Hf2SSe2Te (space group P3m1) | DFT (LDA) (remark: without LO-TO splitting) | top zone-centre optical mode 301 1/cm
Pb6CdSTe6 (space group R3m), +1.5% biaxial strain in the (0001) plane | DFT (r2SCAN) | lowest zone-centre optic mode frequency (negative when imaginary) -27.78 1/cm
In3GaTeSeS2 (space group Pm, monoclinic) | DFT-PBEsol (remark: doubtful: it relaxed to a cell whose proportions differ from the given one's by over 8%) | hole conductivity effective mass (directional harmonic mean) 0.497 m0 | Voigt–Reuss–Hill shear modulus 20.93 GPa | Hill-averaged Young's modulus 52.16 GPa | highest zone-center phonon frequency of the computed cell 320.1 1/cm | formation energy referenced to the Pm phases of In3GaTeS3 and In3GaTeSe3 -4.482 meV/atom | Poisson's ratio from the Hill-averaged bulk and shear moduli 0.246
CrMo2Pd6Zn3 (space group Cmmm, orthorhombic) | SevenNet-l3i5 (machine-learned potential) (remark: not the ground state; doubtful: it relaxed to a cell whose proportions differ from the given one's by over 8%) | Voigt–Reuss–Hill shear modulus 45.01 GPa | Hill-averaged Young's modulus 123.1 GPa | Poisson's ratio from the Hill-averaged bulk and shear moduli 0.368 | longitudinal acoustic velocity (polycrystalline average) 4.640 km s⁻¹ | v_t (polycrystal) 2.120 km s⁻¹ | Debye temperature from elastic wave velocities 289.1 K
L12 CrPt3 (space group Pm-3m) | v2-sregTM | total magnetic moment per atom 0.7 μ_B/atom [experimental value: saturation moment per atom 0.545 μB (Cu3Au type, 0 K, ordered state)]
MgNiO2 (space group I41/amd), -1% biaxial strain in the (001) plane | DFT-PBEsol (remark: not the ground state) | lowest zone-centre optic mode frequency (negative when imaginary) 188.3 1/cm
InAl5As3P3 (space group P3m1, trigonal), -1% biaxial strain in the (0001) plane | DFT-PBEsol (remark: without LO-TO splitting) | top zone-centre optical mode 456 1/cm
Pt2NiCuAl2 (space group R3m) | DFT (LDA) | mean density of states in a window of roughly ±0.2 eV centred on E_F 0.501 states/eV per atom
Zn3In3AsP2Te3 (space group Cm) | hybrid DFT (HSE06) | E_f -0.5 eV per atom
HfVTi2N4 (space group Pmm2, orthorhombic) | optB86b-vdW | mean density of states in a window of roughly ±0.2 eV centred on E_F 0.560 states/eV per atom
gallium monosulfide (GaS) (space group R-3m, rhombohedral), -1.5% uniaxial strain along [0001], other dimensions held | TASK | calculated E_gap 2.5 eV [experimental value: GaS (3-layer polytype, R-3m): band gap 2.55 eV (film, room-temperature photoluminescence)]
Li2Tl2STe3 (space group C2, monoclinic), -1% biaxial strain in the (001) plane | GW (G0W0 from r²SCAN) | calculated E_gap 1.5 eV
InBiSb2Se2Te4 (space group Pm, monoclinic) | rVV10 | E_f -0.2 eV per atom
RhNiAl2 (space group Pmma, orthorhombic) | DFT (r2SCAN) | E_f -0.9 eV per atom
Ge2Sn4Se5Te (space group P3m1), -1% biaxial strain in the (11-20) plane | DFT-PBEsol | lowest zone-centre optic mode frequency (negative when imaginary) 22.50 1/cm
Mg2ZnO3 (space group Cmc2_1, orthorhombic) | rigid-ion Morse (force field) | volume 12 Å³ per atom
chalcopyrite zinc tin antimonide, +3.6% biaxial strain in the (001) plane, other dimensions held | optPBE-vdW | lowest zone-centre optic mode frequency (negative when imaginary) 46.34 1/cm
CrIr3 (space group Pm-3m) | AM05 (remark: without LO-TO splitting) | top zone-centre optical mode 190 1/cm
La2Ag4ZnIn3 (space group Amm2, orthorhombic), +6.75% shear strain between [100] and [010] | PET-OMAD-S (machine-learned potential) (remark: without LO-TO splitting) | top zone-centre optical mode 222 1/cm
RaAlInBr6 (space group R3, rhombohedral) | HSE06+D3(BJ) | hole conductivity effective mass (directional harmonic mean) 2.261 m0 | C11 14.54 GPa | C12 7.07 GPa | C13 4.71 GPa | C33 19.69 GPa | C44 3.38 GPa
ZrPdAgSn (space group F-43m, cubic) | DFT (r2SCAN) | lowest zone-centre optic mode frequency (negative when imaginary) 94.02 1/cm
ScTeSe (space group Cm, monoclinic) | PET-MAD-S 1.6 (machine-learned potential) | lowest zone-centre optic mode frequency (negative when imaginary) 66.03 1/cm
alpha-Ti (space group P63/mmc), +1% uniaxial strain along [11-20], other dimensions held | DFT-PBEsol | lowest zone-centre optic mode frequency (negative when imaginary) 128.6 1/cm
Ca2Mg3Pd2 (space group C2/m, monoclinic) | PET-OMat-S (machine-learned potential) | Voigt–Reuss–Hill shear modulus 20.87 GPa | Hill-averaged Young's modulus 54.11 GPa | Poisson's ratio from the Hill-averaged bulk and shear moduli 0.297 | longitudinal acoustic velocity (polycrystalline average) 4.392 km s⁻¹ | v_t (polycrystal) 2.362 km s⁻¹ | Debye temperature from elastic wave velocities 275.2 K